Mg7NiO8 (P4/mmm) was studied in SevenNet-l3i5 (machine-learned potential), where its elastic stiffness constant C44 equals 111.2 GPa, its ν (Hill average) equals 0.239, its longitudinal wave velocity of the polycrystalline aggregate equals 8.601 km/s, its transverse wave speed cT in a polycrystalline solid equals 5.037 km/s and its Debye temperature from elastic wave velocities equals 782.6 K.
Ge6SnSi3C6 (Pm) (+2% biaxial strain in the (001) plane) was studied in r²SCAN0, where its calculated VBM–CBM gap equals 1.49 eV.
titanium monoselenide (TiSe) (Pnma) (-2.4% biaxial strain parallel to (001)) was studied in SevenNet-0 (machine-learned potential), where its average volume per atom equals 17.2 A^3/atom. In experiments on unstrained TiSe (Pnma), the volume is 17.56 Å³/atom (diffraction).
NbW2Al (I4_1/amd) was studied in HSE06 (remark: doubtful: it includes the strain energy of another functional's geometry), where its ΔE relative to the I4/mmm configuration equals -20.57 meV atom⁻¹.
Within HSE06, BaSr2CaMg4Co4Sn8 (I4/mmm) is found to have a mean density of states in a window of roughly ±0.4 eV centred on EF of 0.397 states/eV per atom.
Within TM, MgScPd2 (Cmmm) is found to have a mean density of states in a window of roughly ±0.2 eV centred on EF of 0.528 states/eV per atom.
Within r2SCAN, Cd5BeS5Se (Cm) is found to have a formation enthalpy of -0.80 eV atom⁻¹.
RbSeO2F (P2_1/m) was studied in vdW-DF-cx, where its calculated minimum direct band gap equals 2.734 eV.
Within PBEsol+DMFT, spinel trinickel tetraselenide (+1% biaxial strain parallel to (001)) is found to have a largest long-lived d-shell local moment in the paramagnetic state of 0.120 μ_B, a largest instantaneous d-shell magnetic moment of 1.094 μ_B and a quasiparticle mass enhancement of 1.302.
CoPdSe3 (R3c) was studied in PBEsol, where its average volume per atom equals 17.9 A^3/atom.
Within HSE06, CsPbInCl6 (P312) is found to have a lattice constant a of 7.211 Å, a lattice constant c of 7.530 Å, a density of 3.269 g/cm^3, an average nearest-neighbor distance ⟨dNN⟩ of 2.689 Å, a d_min(Cl–first shell) of 2.538 Å and a maximum distance from Cl to its first-shell neighbors of 2.538 Å.
RuH3 (Pm-3m) was studied in WC, where its elastic stiffness constant C44 equals 71.87 GPa, its ν (Hill average) equals 0.302, its longitudinal wave velocity of the polycrystalline aggregate equals 7.038 km/s, its transverse wave speed cT in a polycrystalline solid equals 3.750 km/s and its Debye temperature from elastic wave velocities equals 707.3 K.
palladium (Pd) (Fm-3m) (-1.5% biaxial strain parallel to (111)) was studied in PET-MAD-S 1.6 (machine-learned potential), where its elastic strain energy equals 6.034 meV atom⁻¹ and its avg. in-plane stress (+ = tension) equals -4.658 GPa.
Pd5Au (P4/mmm) was studied in HSE03, where its bulk elastic modulus equals 169 GPa.
BeCd3S4 (P-43m) was studied in vdW-DF2, where its ν (Hill average) equals 0.324, its longitudinal wave velocity of the polycrystalline aggregate equals 4.529 km/s, its transverse wave speed cT in a polycrystalline solid equals 2.311 km/s and its Debye temperature from elastic wave velocities equals 267.0 K.
Within SevenNet-0 (machine-learned potential), Co5Ni (Cmmm) (-0.8% strain applied along the [100] axis) is found to have an elastic strain energy of 0.230 meV atom⁻¹ and an applied uniaxial stress (σ > 0 for tension) of -0.827 GPa.
PtCu3 (Pm-3m) (-3% strain applied along the [110] axis) was studied in LDA (VWN), where its mean density of states in a window of roughly ±0.2 eV centred on EF equals 0.463 states/eV per atom.
Within PBEsol, GaAl5SbAs5 (Pmm2) is found to have a formation enthalpy of -0.35 eV atom⁻¹.
Within r2SCAN, lithium orthoniobate (Li3NbO4) (I-42m) is found to have a calculated VBM–CBM gap of 5.84 eV.
Cu2CdSnSTe3 (Cm) was studied in r2SCAN, where its formation enthalpy equals -0.32 eV atom⁻¹.
Within BLYP+D3(BJ), Zn3SSeTe (Imm2) (remark: without LO-TO splitting) is found to have an ω_max(Γ) of 295 cm⁻¹.
CdZn2SeTe2 (P3m1) was studied in PBEsol (remark: doubtful: the gap is so narrow that the bands may be crossed or inverted), where its calculated minimum direct band gap equals 0.139 eV.
Within PET-OMat-S (machine-learned potential), Pt6Co5Si (Cmmm) (remark: without LO-TO splitting) is found to have an ω_max(Γ) of 272 cm⁻¹.
Ir7Zn (Fm-3m) was studied in PBEsol, where its formation enthalpy equals -0.02 eV atom⁻¹.
W2Re2Se5Te3 (P3m1) was studied in LDA, where its mean density of states in a window of roughly ±0.4 eV centred on EF equals 0.484 states/eV per atom and its maximum atom-resolved spin moment equals 0.009 μ_B.
Within HSE06, ordered HfTe0.25Se0.75 (C2) (-1.6% biaxial strain parallel to (010)) is found to have a calculated VBM–CBM gap of 0.00 eV.
Zr5Ta (P-62m) was studied in SevenNet-0 (machine-learned potential), where its bulk elastic modulus equals 104 GPa.
GaAsAl4N2P4 (Cm) was studied in PET-OMAD-S (machine-learned potential), where its average volume per atom equals 17.1 A^3/atom.
Within HSE06, MnFe2Al (P4/mmm) is found to have a mean density of states in a window of roughly ±0.2 eV centred on EF of 0.376 states/eV per atom, a DOS spin polarization near EF of -28.81 % and a maximum atom-resolved spin moment of 3.881 μ_B.
Within MACE-MPA-0 (machine-learned potential), PbZrTi2O7 (P21/m) is found to have a modulus of rigidity (Hill average) of 54.88 GPa, a Hill-averaged Young's modulus of 142.6 GPa, a ν (Hill average) of 0.299, a longitudinal wave velocity of the polycrystalline aggregate of 5.806 km/s, a transverse wave speed cT in a polycrystalline solid of 3.109 km/s and a Debye temperature from elastic wave velocities of 434.6 K.
ordered Ta0.5Nb0.5N (Imm2) (-2% biaxial strain parallel to (001)) was studied in vdW-DF2 (remark: doubtful), where its orientationally averaged effective hole mass (harmonic average) equals 0.174 m0.
AgCu2AsSe4 (I-42m) was studied in PBEsol, where its mean density of states in a window of roughly ±0.2 eV centred on EF equals 0.202 states/eV per atom, its modulus of rigidity (Hill average) equals 19.96 GPa, its Hill-averaged Young's modulus equals 54.49 GPa, its elastic stiffness constant C11 equals 85.67 GPa, its elastic stiffness constant C12 equals 62.79 GPa and its elastic stiffness constant C13 equals 58.26 GPa.